First-principles data

Experimentally, BaAl(BO3)F2 (P-62c) has an optical gap of 7.52 eV (UV absorption edge). Within r2SCAN + SOC, hexagonal barium aluminum borate difluoride (space group P63/m) is found to have a bandgap (r2SCAN, SOC included) of 7.20 eV.
Within r2SCAN + SOC, Li3As (space group P63/mmc) is found to have a bandgap (r2SCAN, SOC included) of 0.96 eV.